Simulation summary

| Compound | Space group | Case | Functional | Remark | Result | expt. |
|---|---|---|---|---|---|---|
| NiP | P63/mmc | - | AM05 | - | lowest zone-centre optic mode frequency (negative when imaginary) 111.7 1/cm | - |
| Nb1 O6 Pb2 Sc1 | P4/mmm, No. 123 | on the lattice of Ba2ScNbO6 | HSEsol | - | calculated minimum direct band gap 2.456 eV | unstrained Nb1 O6 Pb2 Sc1 (alloy, Pm-3m): band gap 3.2 eV (optical absorption edge) |
| O3 Pb1 Rb2 | Cmcm, No. 63 | -0.8% uniaxial strain along [100] | SevenNet-0 (machine-learned potential) | - | strain energy per atom 0.242 meV atom⁻¹; applied uniaxial stress (σ > 0 for tension) -0.454 GPa | - |
| Mg1 O3 Zn2 | Imm2, No. 44 | - | rigid-ion Morse (force field) | - | volume 11.8 Å3/atom | - |
| Cd1 Pb1 S2 | Cm, No. 8 | at 1.5 GPa | B3PW91 | doubtful: the run may have ended in a false, metastable or unconverged electronic or spin state | calculated energy gap 0.00 eV | - |
| ordered In1.5Al0.5O3 | R3, No. 146 | -1.2% biaxial strain in the (0001) plane | GGA-PBEsol | - | lowest zone-centre optic mode frequency (negative when imaginary) 133.5 1/cm | - |
| Cd2 In1 O2 Sb1 | I4/mmm, No. 139 | at 5 GPa | GGA-PBEsol | - | a 4.295 Å; c 11.38 Å; theoretical density 7.804 g/cc; average nearest-neighbour interatomic distance 2.338 Å; shortest Cd–X distance (X in the first shell) 2.254 Å; first-shell Cd bond distance (max.) 2.254 Å | - |
| GeSi3 | Cm | - | SevenNet-l3i5 (machine-learned potential) | - | volume 21.2 Å3/atom | - |